Comparing methods with experiment: C12

Pb5Ge3O11 (P3). In the lab it is 25.2 GPa (298 K, ultrasonic pulse superposition) and 25.7 GPa (298 K, ultrasonic). Calculations give 23.4 GPa with DFT (PBE), 25.5 GPa with r2SCAN meta-GGA, 27 GPa with DFT-LDA, 25.2 GPa with vdW-DF3-opt2 and 26.3 GPa with DFT (PBEsol).

beta′-CuZn. Experiment gives 109.7 GPa (experiment), 109.1 GPa (beta-brass, single crystal, 298 K, ultrasonic pulsing), 110 GPa (B2, single crystal, 298 K) and 109.6 GPa (0 K, ultrasonic pulse-echo down to 4.2 K). Calculations give 122 GPa with optB86b-vdW, 148.2 GPa with DFT-LDA, 110.1 GPa with DFT (PBE), 133.3 GPa with DFT (PBEsol) and 129 GPa with r2SCAN meta-GGA.

fcc Ni. In the lab it is 153 GPa (fcc, 300 K), 150 GPa (rounded values) and 155 GPa (single crystal, mean of published measurements). Calculations give 173 GPa with r2SCAN meta-GGA, 184 GPa with DFT (PBEsol), 210 GPa with DFT-LDA, 158.2 GPa with PW91 and 157.7 GPa with DFT (PBE).

rutile NiF2 (P42/mnm). Measurements give 110.4 GPa (300 K, ultrasonic pulse superposition). Calculations give 120 GPa with r2SCAN meta-GGA, 142 GPa with DFT-LDA, 96.5 GPa with DFT (PBE), 105 GPa with HSE06 hybrid DFT and 115 GPa with DFT (PBEsol).

periclase (MgO). In the lab it is 93 GPa (periclase, single crystal, 298 K, adiabatic), 95.4 GPa (rocksalt, single crystal, Brillouin scattering) and 95.08 GPa (NaCl type, single crystal, 298 K). Calculations give 95.72 GPa with DFT-LDA, 91.09 GPa with DFT (PBE), 96.17 GPa with r2SCAN meta-GGA, 90.38 GPa with DFT (PBEsol) and 97.5 GPa with PBE0.

Fe3Al (Fm-3m). Experiment gives 131 GPa (298 K) and 130.61 GPa (DO3). Calculations give 164 GPa with rev-vdW-DF2, 159.8 GPa with DFT (PBE), 184.4 GPa with DFT-LDA, 168 GPa with revPBE+D3 and 169 GPa with DFT (PBEsol).

NaBrO3 (P213). Experiment gives 16.28 GPa (single crystal) and 19.1 GPa (cubic, single crystal, 298 K). Calculations give 15.1 GPa with HSE06 hybrid DFT, 23.2 GPa with DFT-LDA, 17.7 GPa with r2SCAN meta-GGA, 15.7 GPa with DFT (PBEsol) and 13.8 GPa with DFT (PBE).

antifluorite Mg2Si. Measurements give 22 GPa. Calculations give 23.46 GPa with r2SCAN meta-GGA, 23.7 GPa with HSE06 hybrid DFT, 24.96 GPa with DFT (PBEsol), 26.66 GPa with DFT-LDA and 23.53 GPa with DFT (PBE).

cubic RbCdF3 (Pm-3m). Experiment gives 37.3 GPa. Calculations give 35.11 GPa with DFT (PBEsol), 38.79 GPa with LDA+U, 36.2 GPa with r2SCAN meta-GGA and 31.6 GPa with SevenNet-0 (machine-learned potential).

alpha-MoSi2 (I4/mmm). Experiment gives 115 GPa (C11b, single crystal, 0 K values) and 104.2 GPa. Calculations give 126 GPa with DFT-LDA, 123 GPa with DFT (PBEsol), 121 GPa with PBE0, 123 GPa with HSE06 hybrid DFT and 112 GPa with DFT (PBE).

rhodochrosite (MnCO3). Measurements give 93 GPa (Brillouin scattering). Calculations give 88.3 GPa with vdW-DF3-opt2, 76.7 GPa with BLYP, 89.7 GPa with HSE06 hybrid DFT, 91.4 GPa with r2SCAN meta-GGA and 97.4 GPa with DFT-LDA.

magnetite (Fe3O4). Experiment gives 106 GPa (magnetite, single crystal, 298 K), 108 GPa (magnetite, spinel, single crystal, 298 K), 148.3 GPa (single crystal, gigahertz ultrasonic interferometry) and 104 GPa (magnetite, spinel, single crystal, 298 K). Calculations give 139 GPa with DFT (PBE), 129 GPa with BLYP, 130 GPa with revPBE, 131 GPa with DFT-LDA and 151 GPa with DFT (PBEsol).

B1 TiC. Experiment gives 113 GPa and 110 GPa (single crystal). Calculations give 138 GPa with HSE06 hybrid DFT, 113 GPa with revTPSS, 123.2 GPa with DFT (PBEsol), 128 GPa with OFR2 and 109.6 GPa with MACE-MPA-0 (machine-learned potential).

cubic perovskite KMnF3 (Pm-3m). Measurements give 40.5 GPa (perovskite, single crystal, 298 K, Brillouin light scattering) and 39.7 GPa (perovskite, 293 K, sound velocity). Calculations give 40 GPa with HSE06 hybrid DFT, 41.3 GPa with r2SCAN meta-GGA, 39.9 GPa with PBE0, 38.58 GPa with DFT (PBE) and 52.2 GPa with DFT-LDA.

hcp Dy. In the lab it is 26.16 GPa (hexagonal, single crystal, 298 K). Calculations give 20.1 GPa with DFT (PBE), 24.5 GPa with DFT-LDA, 25.9 GPa with r2SCAN meta-GGA, 19.8 GPa with revTPSS and 21.1 GPa with DFT (PBEsol).

Remeika phase Ca3Rh4Sn13. In the lab it is 73.3 GPa (ternary stannide, 200 K). Calculations give 50.5 GPa with r2SCAN meta-GGA.